Computed values

According to r²SCAN, orthorhombic Sc4As3Se (space group Cmmm) has a volume of 20 Å³/atom.

According to r2SCAN+rVV10, orthorhombic Hf2AlSi2 (space group Immm) has a volume of 16 Å³/atom.

According to r²SCAN, Hf3CoGe3 (space group C2/m) has a volume of 17 Å³/atom.

According to r2SCAN+rVV10, monoclinic Sr2Ag3In (space group Cm) has a volume of 26 Å³/atom.

According to r2SCAN+rVV10, rhombohedral HfSe2 (space group R-3m) has a volume of 28 Å³/atom.

At the r2SCAN+rVV10 level, ScInTe3 (space group C2/m) shows a volume of 33 Å³/atom.

According to r2SCANh, rhombohedral Ca12Bi7Ge12AsO48 (space group R-3) has a volume of 13 Å³/atom.

At the r²SCAN level, cubic ScCu4In (space group F-43m) shows a volume of 14 Å³/atom.

According to r2SCAN+rVV10, tetragonal Ba2CuScO4 (space group P4/mmm) has a volume of 17 Å³/atom.

According to r²SCAN, monoclinic ZnSnNb2O8 (space group C2/c) has a volume of 11 Å³/atom.

According to r²SCAN, hexagonal MgIr2 (space group P63/mmc) has a volume of 16 Å³/atom. As measured, it has a volume of 16.17 Å³/atom (diffraction).

According to r2SCAN+rVV10, orthorhombic Rb2Hg3Te4 (space group Pbcn) has a volume of 36 Å³/atom.

According to r2SCAN+U, monoclinic Mn6AuAs7O24 (space group P21/m) has a volume of 13 Å³/atom.

According to PBEsol, post-perovskite CaRhO3 has a volume of 11 Å³/atom.

According to r²SCAN, pyrochlore Dy2Sn2O7 has a volume of 13 Å³/atom.

According to r²SCAN, rhombohedral Ta2C (space group R-3m) has a volume of 14 Å³/atom. As measured, Ta2C (P-3m1) has a volume of 13.77 Å³/atom (293 K, diffraction).

According to r²SCAN, tetragonal NiCr2O4 (space group I41md) has a volume of 10 Å³/atom. In the lab, NiCr2O4 (I41/amd) shows a volume of 10.07 Å³/atom (diffraction).

According to r2SCAN+rVV10, monoclinic NiC6ON2H4Cl2 (space group P2/c) has a volume of 11 Å³/atom. Experiment gives it a volume of 11.98 Å³/atom (293 K, diffraction).

According to r²SCAN, Rh5InGa4 (space group P4/mmm) has a volume of 14 Å³/atom.

At the r²SCAN level, stephanite (Ag5SbS4) shows a volume of 21 Å³/atom. As measured, Ag5SbS4 (Cmc21) has a volume of 20.80 Å³/atom (diffraction).

At the r2SCAN+rVV10 level, rhombohedral Sc2GeS (space group R-3m) shows a volume of 19 Å³/atom.

At the r²SCAN level, Ti2AlC MAX phase shows a volume of 14 Å³/atom.

At the B3LYP level, tetragonal Y8TiV7O32 (space group I-4) shows a volume of 12 Å³/atom.

At the r²SCAN level, trigonal FeAs2O6 (space group P-31m) shows a volume of 10 Å³/atom.